Calculated properties

Task: estimate the r2SCAN meta-GGA result for infinite-layer CuCaO$_{2}$.
Answer: bulk modulus 137 GPa
Experimentally, it has a bulk modulus of 96 GPa.

Q: What does LDA (VWN) give for RhPtAl2 [P4/mmm]?
A: The electronic DOS in a window of about ±0.2 eV centered on the Fermi energy is 0.412 states/eV per atom and the avg. Fermi velocity v$_{F}$ is 5.818 10⁵ m/s.

Q: What does DFT (PBEsol) give for CdV$_{2}$Sc$_{2}$Mg [Cmmm, No. 65]?
A: The electronic DOS in a window of about ±0.2 eV centered on the Fermi energy is 0.699 states/eV per atom.

Task: estimate the r2SCAN meta-GGA result for Mn6AuAlC2 [P4/mmm] (on the lattice of Mn6CuAlC2).
Answer: electronic DOS in a window of about ±0.2 eV centered on the Fermi energy 0.449 states/eV per atom, spin polarisation near the Fermi level -21.45 % and largest on-site spin moment 3.032 μB

Task: estimate the DFT (PBEsol) result for TiZrHf$_{2}$Ba$_{4}$O$_{12}$ [I4mm, No. 107].
Answer: electron effective mass 0.68 mₑ

Q: What does DFT (PBEsol) give for iron monoaluminide (FeAl) [Pm$\bar{3}$m, No. 221] (-2% axial strain in the [001] direction)?
A: The lowest Γ-point phonon frequency excluding acoustic modes (imaginary reported as negative) is 359.9 cm^-1.

Q: What does vdW-DF give for Li2FeO2 [P-3m1]?
A: The electronic DOS in a window of about ±0.2 eV centered on the Fermi energy is 0.382 states/eV per atom, the spin polarisation near the Fermi level is -100 % and the largest on-site spin moment is 3.594 μB.

Task: estimate the PET-OMAD-S+D3(BJ) (machine-learned potential) result for MoWS$_{2}$Se$_{2}$ [Pm, No. 6].
Answer: formation energy from the elements -0.85 eV atom⁻¹